Simulation summary

R-phase BiFeO3, +1.2% (0001) biaxial strain; DFT (PBEsol); largest spin moment on one atom 3.627 μB; energy relative to the unstrained cell 3.048 meV/atom; mean in-plane stress, positive in tension 3.602 GPa; vs lab value: unstrained BiFeO3 (perovskite, R3c): ordered moment = 3.7 μB (for Fe, neutron diffraction)
w-BN [P63mc], +1.12% shear strain between [1-100] and [11-20]; DFT (PBEsol); mean distance to the nearest neighbour 1.555 Å; shortest distance from N to its first shell of neighbours 1.555 Å; longest distance from N to its first shell of neighbours 1.575 Å
tetragonal Ga2Zn [I4/mcm]; DFT-LDA (remark: doubtful: it includes the strain energy of another functional's geometry); formation energy 0.1 eV/atom
NiAs-type MoN; WC; volume 10 Å³/atom; vs lab value: MoN (P63mc): volume = 10.01 Å³/atom (diffraction)
InAlAsSb [Pmm2]; GW (G0W0@PBE); calculated smallest direct gap 0.723 eV
ZrTiSi4 [F222], +1.6% biaxial strain in the (001) plane; DFT (PBEsol); density of states within about 0.2 eV of the Fermi level 0.370 states/eV per atom
orthorhombic B2Li4MnO6 [Pnnm]; PBE+U; lattice constant a 7.959 Å; lattice constant b 9.327 Å; lattice constant c 3.359 Å
NbW3S8, sheet, +2.4% uniaxial strain along a shortest lattice vector; DFT (PBEsol); lattice constant a 3.271 Å; lattice constant b 11.01 Å; mean distance to the nearest neighbour 2.399 Å; height between the outermost atoms 3.110 Å; shortest distance from Nb to its first shell of neighbours 2.443 Å; longest distance from Nb to its first shell of neighbours 2.461 Å